DFT results

Q: What does G0W0 from r²SCAN give for CaO (Pm-3m)?
A: The lowest direct QP gap from one-shot GW starting from r2SCAN is 5.81 eV and the energy of the minimum direct gap above E$_g$ in r²SCAN-based G₀W₀ is 0.35 eV.
As measured, CaO (phase not stated) has a smallest direct gap of 6.93 eV (85 K, from exciton states).

Task: estimate the DFT (PBE) result for Nb6InSn (Pm-3).
Answer: modulus of rigidity (G) 14 GPa and Young's modulus (Y) 40 GPa

Task: estimate the r2SCAN meta-GGA result for RbO3 (P21/c).
Answer: calculated minimum vertical gap between the valence and conduction bands 1.69 eV

Q: What does r2SCAN meta-GGA give for Au$_3$Nb (Cmcm, #63)?
A: The ρ is 16.30 g cm⁻³, the energy relative to competing phases is 40 meV/atom, the cohesive energy of the solid is 4.26 eV per atom and the D(E$_F$) is 0.47 per eV per atom.

Q: What does r2SCAN meta-GGA give for NiScYbSi$_2$ (C2/m, #12)?
A: The calculated band gap is 0.00 eV.

Task: estimate the r²SCAN+U+rVV10 result for Ni$_2$AcLaO$_5$ (P4/mmm, #123).
Answer: calculated band gap 1.30 eV

Q: What does r2SCAN meta-GGA give for InNi$_6$Ta (P4/mmm, #123)?
A: The magnetic moment is 0.00 μB per atom.

Q: What does r2SCAN meta-GGA give for Ti$_2$Zr$_3$Sb$_3$As (P6$_3$/mcm, #193)?
A: The ΔE$_f$ is -0.82 eV per atom.

Q: What does r2SCAN meta-GGA give for Ni$_2$LuSi (Cmcm, #63)?
A: The calculated band gap is 0.00 eV.

Task: estimate the r2SCAN meta-GGA result for VBeB2 (Cmcm).
Answer: average volume per atom 7.7 Å3/atom

Q: What does r²SCANh give for SbB$_2$O$_4$F (P1, #1)?
A: The calculated minimum vertical gap between the valence and conduction bands is 5.30 eV, the calculated E$_g$^SOC is 4.76 eV, the ρ is 4.76 g cm⁻³ and the energy relative to competing phases is 91 meV/atom.

Task: estimate the r²SCAN+rVV10 result for OsW$_3$C$_3$ (P3m1, #156).
Answer: ΔE$_f$ -0.09 eV per atom

Task: estimate the r2SCAN meta-GGA result for NaCo5CrS7 (P3m1).
Answer: average volume per atom 17.9 Å3/atom

Task: estimate the DFT (PBE) result for RhTaSi (Pnma, #62).
Answer: ΔE$_f$ -0.84 eV per atom

Q: What does DFT (PBE) give for GeS (R3m, #160)?
A: The average volume per atom is 21.1 Å3/atom.
In experiments on GeS (Pnma), the volume is 20.54 Å³/atom (diffraction).

Q: What does r²SCAN+U give for NiPbF$_6$ (R$\bar{3}$, #148)?
A: The ρ is 5.88 g cm⁻³ and the energy relative to competing phases is -38 meV/atom.